DFT results

We ran GGA-PBEsol on MgZrO₃ (magnesium zirconate) (space group P4mm, No. 99) (remark: doubtful) and found that its directionally averaged hole effective mass (harmonic mean) is 1.479 m_0.

We ran r²SCAN on stannite copper zinc silicon sulfide (space group I-42m, No. 121) ((110)-plane biaxial strain: +0.8%) and found that its V/N is 18.1 Å^3/atom. Experiment gives unstrained Cu2ZnSiS4 (Pmn21) a volume of 18.26 Å³/atom (296 K, diffraction).

When TiFePt₂ (space group I4/mmm, No. 139) is calculated with r2SCAN-L, the magnetic moment per atom is 0.63 μ_B/atom.

We ran GGA-PBEsol on MgGaF5 (space group C2/c) (-2.4% biaxial strain in the (100) plane) and found that its directionally averaged hole effective mass (harmonic mean) is 3.591 m_0, its strain energy per atom is 9.946 meV/atom and its mean biaxial stress (tension positive) is -5.719 GPa.

When Mg₂NiO₄ (space group Imma, No. 74) is calculated with HSE, the calculated lowest direct band-gap energy E_dir is 2.152 eV.

When TiSiO4 (space group I41/a) (+3% uniaxial strain along [110]) is calculated with GGA-PBEsol, the V/N is 8.9 Å^3/atom.

When La3YAu4Ge4 (space group C2/m) is calculated with GGA-PBEsol, the ΔHf is -0.89 eV/atom.

We ran DFT-LDA on Nb₂MoCu (space group P4/mmm, No. 123) and found that its average DOS within approximately ±0.2 eV of the Fermi level is 0.783 states/eV per atom and its mean magnitude of the group velocity on the Fermi surface is 3.524 10⁵ m/s.

We ran r²SCAN on Ge₃Si (space group P2₁/m, No. 11) ((001)-plane biaxial strain: -1%) (remark: without LO-TO splitting) and found that its top zone-centre optical mode is 485 1/cm.

When Lu2SSe2 (space group Immm) is calculated with r²SCAN, the calculated energy gap is 1.32 eV.

We ran MACE-MPA-0 (machine-learned potential) on ZrNiGe (space group P4/nmm, No. 129) and found that its single-crystal elastic constant C44 is 79.60 GPa, its νH is 0.281, its isotropic aggregate VP is 5.680 km/s, its isotropic aggregate VS is 3.134 km/s and its Debye temperature from elastic constants is 411.9 K.

When SrZrO₃ (strontium zirconate) (space group Pnma, No. 62) ((100) biaxial strain, ε∥ = +3%, ε⊥ = 0) is calculated with GGA-PBEsol, the strain energy per atom is 26.56 meV/atom and the mean biaxial stress (tension positive) is 9.700 GPa.

When TaMnPt₆ (space group P4/mmm, No. 123) is calculated with PET-OMat-S (machine-learned potential), the V/N is 15.6 Å^3/atom.

We ran SevenNet-l3i5 (machine-learned potential) on Cs₂YScO₄ (space group P-3m1, No. 164) and found that its lowest ω_opt(Γ) (< 0 if imaginary) is -97.26 1/cm.

We ran HSE06+D3(BJ) on Bi2Te3-type In2Te3 (space group R-3m) (at 1 GPa) and found that its average DOS within approximately ±0.2 eV of the Fermi level is 0.167 states/eV per atom.

When Ga₃Al₂P₂Sb₃ (space group I-4m2, No. 119) is calculated with r²SCAN, the bulk modulus is 66 GPa.

When Ru2CoPt4Cu (space group P4/mmm) is calculated with GGA-PBEsol, the cell parameter a is 3.788 angstrom, the unit-cell parameter c is 7.638 angstrom, the volumetric mass density is 16.74 g/cm^3, the mean nearest-neighbour distance is 2.676 angstrom, the shortest Co nearest-neighbour distance is 2.675 angstrom and the longest Co bond length in the first coordination shell is 2.679 angstrom.

We ran GGA-PBEsol on Au6In2Sb (space group C2/m) (remark: without LO-TO splitting) and found that its top zone-centre optical mode is 149 1/cm.

We ran PBE+U on LiCoAs2O7 (space group C2) and found that its cell parameter a is 6.655 angstrom, its b-axis lattice constant is 8.411 angstrom, its unit-cell parameter c is 4.792 angstrom and its angle between the a and c axes of the conventional cell is 103.1 deg.

We ran r²SCAN on CdGa4As4Se (space group R3m) (+1% uniaxial strain along [11-20]) and found that its calculated lowest direct band-gap energy E_dir is 0.659 eV.

We ran r2SCAN+D3(BJ) on β-gallium(II) sulfide (uniaxially strained by -1.5% along [11-20]) and found that its V/N is 21.3 Å^3/atom. Experiment gives unstrained GaS (P63/mmc) a volume of 21.57 Å³/atom (diffraction).

We ran r2SCAN+D3(BJ)-ATM on Ti5Al4 (space group P63/mcm) and found that its calculated energy gap is 0.00 eV.

We ran PET-OMat-S+D3(BJ) (machine-learned potential) on As₂SeSBr₂ (space group Pm, No. 6) and found that its ΔHf is -0.43 eV/atom.

We ran HSE on BaRa2Sc3Si3H3 (space group R3) and found that its calculated energy gap is 1.44 eV.